formula  space group  system  functional  remark  result  lab value
Fe5Co3Mn2  P4/mmm  -  PET-OMat-S (machine-learned potential)  -  elastic constant C$_{44}$ 119.3 GPa; Poisson's ratio from the Hill-averaged bulk and shear moduli 0.308; longitudinal acoustic velocity (polycrystalline average) 6.087 km/s; isotropic aggregate V$_S$ 3.208 km/s; θ$_D$ from the mean sound velocity 475.5 K  -
CTiO4  F-43m  -  AM05  -  CBM effective mass 2.51 mₑ  -
InGaP2  P3m1  -  r2SCAN  -  theoretical band gap 1.02 eV  Ga0.5In0.5P (alloy, F-43m): band gap 1.9 eV (298 K, direct, random alloy (disordered Ga/In))
Zr$_3$HfCN$_3$  R3m  -  r2SCAN  -  lattice parameter along the a axis 3.253 Å; lattice constant c 31.94 Å; crystal density 8.616 g/cm^3; mean nearest-neighbor separation 2.277 Å; smallest first-neighbour distance of carbon 2.291 Å; distance from C to its farthest first-shell neighbor 2.300 Å  -
PdRuGeSi  Pmn2$_1$  cell parameters taken from RuNiGeSi  PBEsol  -  theoretical band gap 0.00 eV  -
alpha-Ta2C  P-3m1  -  r2SCAN  -  near-Fermi-level density of states (DOS, window half-width ≈ 0.2 eV) 0.222 states/eV per atom; Fermi velocity averaged over the Fermi surface 4.974 10⁵ m/s  -
GeSiCSn  R3m  [1$\bar{1}$00], [11$\bar{2}$0] shear strain component = +4.5%  PET-OMAD-S (machine-learned potential)  -  elastic strain energy 7.095 meV/atom; shear stress 2.741 GPa  -
chalcopyrite CdGeAs$_2$  -  under biaxial strain of +0.75% in the (001) plane  PBEsol  without LO-TO splitting  highest phonon wavenumber at q = 0 (without LO–TO splitting) 260 cm-1  CdGeAs2 (I-42d): highest zone-centre phonon 274 cm⁻¹ (at room temperature, by Raman scattering, on a slice of an ingot)
SnAg$_3$P$_7$  P2$_1$/m  under biaxial strain of +3% in the (001) plane  PBEsol  -  atomic volume 20.4 Å³ per atom  unstrained SnAg3P7 (P21/m): volume 19.82 Å³/atom (diffraction)
ordered Ga$_{0.2}$Al$_{0.8}$As  Cm  -  vdW-DF-cx  -  theoretical min. direct gap 1.629 eV  -
InScY$_2$N$_4$  Pmmm  [100], [010] shear strain component = +6.75%  TPSS  -  CBM effective mass 0.19 mₑ  -
AlTlHgTe$_4$  I$\bar{4}$  -  PET-OMAD-S (machine-learned potential)  -  shear modulus (VRH average) 13.65 GPa; VRH Young's modulus 35.05 GPa; elastic constant C$_{11}$ 39.42 GPa; elastic constant C$_{12}$ 24.79 GPa; elastic constant C$_{13}$ 19.99 GPa; elastic constant C$_{33}$ 35.84 GPa  -